Simulation summary

Within r²SCAN, Cu2ZnZrSe4 [I-42m] (+1.5% shear strain between [001] and [100]) (remark: doubtful) is found to have a one-third of the trace of the high-frequency dielectric tensor of 8.954 and an orientationally averaged refractive index in the long-wavelength limit of 2.992.
Ti2MoNbC4 [P4mm, #99] was studied in OFR2, where its formation energy equals -0.7 eV atom⁻¹.
Within PET-OMAD-S (machine-learned potential), Sc3CuIn2Al3 [P-62m, #189] is found to have a bulk modulus of 82 GPa.
MnCoSe2 [P-4m2, #115] was studied in rVV10 (remark: doubtful), where its total magnetic moment per atom equals 0.4 μ_B/atom.
Within GGA-PBEsol, chalcopyrite MgSnP2 is found to have a formation energy of -0.3 eV atom⁻¹.
Within HSE, MgNiTh2N4 [Pmm2, #25] is found to have a volume per atom of 15 A^3/atom.
NbTiAl10 [P312, #149] was studied in HSE, where its volume per atom equals 16 A^3/atom.
NbAs2 [C2/m] (+0.5% biaxial strain in the (001) plane) was studied in optPBE-vdW, where its volume per atom equals 19 A^3/atom. When unstrained NbAs2 (C2/m) is measured, the volume is 18.01 Å³/atom (295 K, diffraction).